## Pb2SnTiO6 (space group #99), biaxially strained by +1% in the (001) plane
HSEsol results
computed smallest direct gap: 3.445 eV

## ordered Al1.5In0.5O3 (space group #146)
GGA-PBE results
computed smallest direct gap: 3.580 eV

## Th2FeS5 (space group C2/c), spins alternating (001) planes
GGA-PBEsol results
computed smallest direct gap: 0.189 eV

## YCl3 (space group P63/m), -2.4% uniaxial strain along [0001]
r2SCAN meta-GGA results
computed smallest direct gap: 4.363 eV

## Al5InTe3Se3, 2D slab
HSE06@PBE results
computed smallest direct gap: 2.475 eV

## ordered AlTe0.25Se0.25S0.5 (space group #156)
PBE+D3(BJ) results
computed smallest direct gap: 1.061 eV

## ordered Sn0.5Si0.5O2 (space group #9), applied [010]–[001] shear of +1.8%
GGA-PBE results
computed smallest direct gap: 3.111 eV

## hexagonal BN, [11-20] axis strained by +2%, remaining dimensions unchanged
HSE06@PBE results
computed smallest direct gap: 4.763 eV
experiment: BN (hexagonal layered, P63/mmc): smallest direct gap = 6.36 eV (film, 300 K, photocurrent excitation spectroscopy)

## Ba2SeS (space group P4/mmm), +2.4% biaxial strain in the (001) plane
GW (G₀W₀@LDA) results
computed smallest direct gap: 3.181 eV

## Ga6AlAs6Sb (space group #8), under an applied pressure of 4 GPa
HSE06@PBE results
computed smallest direct gap: 1.415 eV

## HfZrO4 (space group P21), on the lattice of HfTiO4
HSE06 hybrid DFT results
computed smallest direct gap: 5.935 eV

## ordered Sc0.5In0.25Al0.25N (space group #10), -1.5% biaxial strain in (001), no Poisson relaxation
HSE06 hybrid DFT results
computed smallest direct gap: 2.647 eV

## P-Cu2WS4, +3% biaxial strain in (001), no Poisson relaxation
PBE+D3(BJ) results
computed smallest direct gap: 1.661 eV

## cubic HfO2 (space group Fm-3m)
HSE06@PBE results
computed smallest direct gap: 5.687 eV
experiment: HfO2 (monoclinic, P21/c): smallest direct gap = 5.61 eV (powder, 300 K, diffuse reflectance)

## CdPbO2, 2D slab
DFT-LDA results
computed smallest direct gap: 2.885 eV

## BiSbSe2Te, 2D slab, +2% in-plane biaxial strain
HSE06@PBE results
computed smallest direct gap: 1.562 eV